First-principles data

trigonal N2 Ta1 W1 [P3m1]
functional: PET-OMAD-S (machine-learned potential)
volume: 12.2 Å³ per atom

GaSe [P-6m2]
functional: PBE+D3(BJ)
calculated smallest direct gap: 0.779 eV
experiment: smallest direct gap 2.02 eV (2H epsilon layered hexagonal, 300 K, optical absorption)

orthorhombic As1 B1 Ga2 Sb2 (100) [Imm2], film 5.9 angstroms in thickness
functional: r2SCAN
remark: doubtful: it includes the strain energy of another functional's geometry
surface energy: 0.56 J/m²

rhombohedral C3 N1 Ti4 [R-3m]
functional: PET-OMAD-S (machine-learned potential)
formation energy: -1.22 eV per atom